Computed values

LiBiO₃ (lithium bismuthate) [R3̄c], -1% biaxial strain in the (0001) plane; PBEsol; cell length a: 5.350 Å; unit-cell parameter c: 14.36 Å; mass per unit volume: 7.386 g/cm^3; mean NN distance: 1.931 Å; min. Li–1NN distance: 1.887 Å; first-shell Li bond distance (max.): 1.887 Å
In5P3Sb2 [Cm]; PBEsol; cell length a: 14.34 Å; unit cell dimension b: 4.338 Å; unit-cell parameter c: 10.63 Å; mass per unit volume: 5.254 g/cm^3; mean NN distance: 2.601 Å; conventional unit cell angle β: 119.5 deg
PdNiAg2 [Pmmm], spins alternating (010) planes; PBE; cell length a: 2.799 Å; unit cell dimension b: 3.949 Å; unit-cell parameter c: 5.596 Å; mass per unit volume: 10.23 g/cm^3; mean NN distance: 2.747 Å
NbWS₂Se₂ [P6̄m2], at 0.5 GPa; PBE+D3(BJ); cell length a: 3.267 Å; unit-cell parameter c: 12.31 Å; mass per unit volume: 7.277 g/cm^3; mean NN distance: 2.497 Å; min. S–1NN distance: 2.432 Å; first-shell S bond distance (max.): 2.432 Å
ordered Hf₀.₇₅Ti₀.₂₅O₂ [Amm2]; LDA; cell length a: 3.487 Å; unit cell dimension b: 6.969 Å; unit-cell parameter c: 10.13 Å; mass per unit volume: 9.594 g/cm^3; mean NN distance: 1.992 Å
La₂Ni₂I [P6̄m2]; PBEsol; cell length a: 4.061 Å; unit-cell parameter c: 8.706 Å; mass per unit volume: 6.973 g/cm^3; mean NN distance: 2.817 Å; min. I–1NN distance: 3.437 Å; first-shell I bond distance (max.): 3.437 Å [expt.: a = 4.139, c = 8.814 Å (296 K, X-ray diffraction)]
Sn2Ge3Se2Te3 [Cm], +1.5% biaxial strain in the (001) plane; PBEsol; cell length a: 22.30 Å; unit cell dimension b: 4.241 Å; unit-cell parameter c: 6.029 Å; mass per unit volume: 6.069 g/cm^3; mean NN distance: 2.769 Å; min. Sn–1NN distance: 2.813 Å
InAlNSb [P3m1]; PBEsol; cell length a: 3.874 Å; unit-cell parameter c: 6.554 Å; mass per unit volume: 5.410 g/cm^3; mean NN distance: 2.155 Å
Mg2GeO4 [P-3m1], -1.6% uniaxial strain along [11-20]; r2SCAN; cell length a: 5.986 Å; unit-cell parameter c: 4.949 Å; mass per unit volume: 4.051 g/cm^3; mean NN distance: 1.845 Å; min. O–1NN distance: 1.735 Å; first-shell O bond distance (max.): 1.782 Å [expt.: unstrained Mg2GeO4 (orthorhombic, Pnma): density = 4.02 g/cm³]
YIn₃Si₂ [P6/mmm]; PBEsol (remark: doubtful); cell length a: 5.765 Å
Li₂TaNbO₆ [R3̄], -0.8% biaxial strain in the (0001) plane; PBEsol; cell length a: 5.120 Å; unit-cell parameter c: 13.80 Å; mass per unit volume: 6.099 g/cm^3; mean NN distance: 1.969 Å; min. Li–1NN distance: 1.966 Å; first-shell Li bond distance (max.): 1.966 Å
InAlO₃ [R3c], +1.5% biaxial strain in the (0001) plane; PBEsol; cell length a: 5.228 Å; unit-cell parameter c: 13.19 Å; mass per unit volume: 6.056 g/cm^3; mean NN distance: 1.951 Å; min. O–1NN distance: 1.909 Å; first-shell O bond distance (max.): 2.299 Å
CoNi₃Ge₂Si₂ [Pm]; PBEsol; cell length a: 5.249 Å; unit cell dimension b: 3.278 Å; unit-cell parameter c: 5.745 Å; mass per unit volume: 7.333 g/cm^3; mean NN distance: 2.285 Å; conventional unit cell angle β: 90.17 deg
HfWO₅ [Pmn2₁], at 6 GPa; PBEsol; cell length a: 3.797 Å; unit cell dimension b: 3.855 Å; unit-cell parameter c: 13.08 Å; mass per unit volume: 7.675 g/cm^3; mean NN distance: 1.881 Å; ⟨d⟩ from the Hf site to its 5 NNs: 2.007 Å
Sn₂Re₂S₇Se [P3m1], -1% biaxial strain in the (0001) plane; PBE+D3(BJ); cell length a: 3.402 Å; unit-cell parameter c: 23.56 Å; mass per unit volume: 6.421 g/cm^3; mean NN distance: 2.495 Å; min. Se–1NN distance: 2.524 Å; first-shell Se bond distance (max.): 2.524 Å
AgAl [P-6m2]; LDA; cell length a: 2.897 Å; unit-cell parameter c: 4.335 Å; mass per unit volume: 7.107 g/cm^3; mean NN distance: 2.738 Å; min. Ag–1NN distance: 2.738 Å; first-shell Ag bond distance (max.): 2.897 Å